Simulation summary

According to PBEsol, scandium chloride (Pm-3m, cubic) (remark: doubtful) has an electron band mass of 0.75 m₀.
According to PBEsol, NaLi2Sb (Fm-3m) has a Voigt–Reuss–Hill shear modulus of 24.88 GPa, an isotropic Young's modulus in the Voigt–Reuss–Hill (VRH) scheme of 58.78 GPa, an elastic tensor component C<sub>11</sub> of 52.42 GPa, an elastic tensor component C<sub>12</sub> of 19.92 GPa and an elastic tensor component C<sub>44</sub> of 33.10 GPa.
At the PBE level, α-scandium (pressure: 2 GPa) shows a density of states N(E) averaged over approximately E<sub>F</sub> ± 0.2 eV of 1.851 states/eV per atom and an average electron speed at the Fermi level of 2.539 10⁵ m/s.
According to LDA, cubic distrontium silicide (Fm-3m, cubic) has a cell volume per atom of 34.6 Å3/atom. In the lab, Sr2Si (Pnma) shows a volume of 33.35 Å³/atom (diffraction).
At the PBEsol level, LiIrGa2 (Fm-3m) shows a cell volume per atom of 13.6 Å3/atom. Measurements on it find a volume of 13.53 Å³/atom (diffraction).
At the TPSS level, tetragonal rutile tin dioxide (+0.75% (001) biaxial strain) shows an electron band mass of 0.18 m₀. In experiments on unstrained SnO2 (P42/mnm), the electron mass is 0.3 m_e (density-of-states).
At the PBEsol level, ordered In<sub>0.5</sub>Al<sub>0.5</sub>Sb (R3m, rhombohedral) shows a Debye temperature (elastic) of 230.9 K.
According to r2SCAN, TaTiMoP3 (P3m1) has a cell volume per atom of 15.2 Å3/atom.
At the PBE level, yttrium tantalate (I4<sub>1</sub>/amd, tetragonal) shows a lowest zone-centre optic mode frequency (negative when imaginary) of 80.73 1/cm.
At the PBEsol level, InGaAlP<sub>3</sub> (indium gallium aluminum phosphide) (P3m1, trigonal) (+0.8% [0001] uniaxial strain) shows a hole effective mass (harmonic mean over directions) of 0.236 m₀, an energy relative to the unstrained structure of 0.566 meV atom⁻¹ and a uniaxial stress (+ tensile, − compressive) of 1.090 GPa.
According to r2SCAN, ScPt (Pm-3m) (on the lattice of ScCu) (remark: doubtful) has an average electron speed at the Fermi level of 7.688 10⁵ m/s.
At the SevenNet-0 (machine-learned potential) level, In<sub>2</sub>AlPAs<sub>2</sub> (I-4m2, tetragonal) (remark: without LO-TO splitting) shows a highest-frequency Γ mode without LO–TO splitting of 332 1/cm.
At the PBEsol on HSE06 bands with spin–orbit coupling level, Ca<sub>2</sub>BeN<sub>2</sub> (calcium beryllium nitride) (I4/mmm, tetragonal) shows a directionally averaged electron mobility at 300 K of 176.9 cm2/V·s, a μ<sub>e</sub>,ab (300 K) of 152.9 cm2/V·s and a μ<sub>e</sub>,∥c (300 K) of 224.9 cm2/V·s.
At the PBE0 level, zinc-blende cadmium sulfide shows a computed E<sub>gap</sub> of 2.88 eV. Experiment gives it a band gap of 2.42 eV (sphalerite, 298 K).
According to LDA, BaAg2S2 (P-3m1) (remark: doubtful: it includes the strain energy of another functional's geometry) has a formation energy from the elements of -0.96 eV/atom.
According to AM05, rock-salt titanium carbide (Fm-3m, cubic) (pressure: 6 GPa) has a density of states N(E) averaged over approximately E<sub>F</sub> ± 0.2 eV of 0.149 states/eV per atom, a direction-averaged ω<sub>p</sub> of 3.584 eV and a bulk resistivity × MFP, directional mean of 23.60 10⁻¹⁶ Ω m².
At the PBE level, Ti3NbC4 (Pm-3m) shows a computed E<sub>gap</sub> of 0.00 eV.
At the r2SCAN level, GaAl<sub>2</sub>As<sub>2</sub>Sb (I-4m2, tetragonal) (remark: doubtful) shows an electron band mass of 0.20 m₀.
According to LDA, the Au-Cu-In compound Au<sub>2</sub>CuIn (P3m1, trigonal) (with the lattice vectors of Au<sub>2</sub>AgIn) (remark: doubtful) has a density of states N(E) averaged over approximately E<sub>F</sub> ± 0.2 eV of 0.262 states/eV per atom.
At the PBEsol level, the Lu-Li compound LuLi (Pm-3m, cubic) (with the lattice vectors of LuAu) shows a K<sub>0</sub> of 46 GPa.
At the PBEsol level, wurtzite cadmium selenide (pressure: 3 GPa) shows an electron band mass of 0.06 m₀. Experiment gives CdSe (P63mc) at ambient pressure an electron mass of 0.13 m_e (mean value).
According to optB88-vdW, B2 YRh (Pm-3m) (remark: without LO-TO splitting) has a highest-frequency Γ mode without LO–TO splitting of 141 1/cm.
According to GFN1-xTB (tight binding), zinc-blende aluminum phosphide (F-43m, cubic) (+1% (001) biaxial strain, out-of-plane dimension fixed) has an energy relative to the unstrained structure of 1.984 meV atom⁻¹ and a mean in-plane normal stress in the tension-positive convention of 1.429 GPa.
According to PBE0@PBE, NaNbSe2 (P63/mmc) has a computed E<sub>gap</sub> of 1.48 eV.